Calculated properties

Crystal & Symmetry & System & experiment & Theory & Result \\
\hline
MnFeSe2 & P-4m2 & - & - & DFT (r2SCAN) & ΔH$_f$ -0.59 eV/atom \\
rhombohedral CoThI$_6$ & R$\bar{3}$, no. 148 & - & - & r2SCAN+U+rVV10 & net spin moment 0.00 Bohr magnetons per atom \\
tetragonal Cs$_3$AuF$_6$ & I4/m, no. 87 & - & - & r2SCAN+rVV10 & calculated density 5.41 g/cc; decomposition energy (negative if stable) 18 meV atom⁻¹; cohesive energy 3.49 eV/atom \\
β-BaZn2As2 & I4/mmm & share: 30 & band gap = 0.23 eV (tetragonal ThCr2Si2-type (beta), ceramic, four-probe dc conductivity) & HSE06 with 30% exact exchange & band gap calculated using HSE06 with 30% Hartree–Fock exchange 0.41 eV \\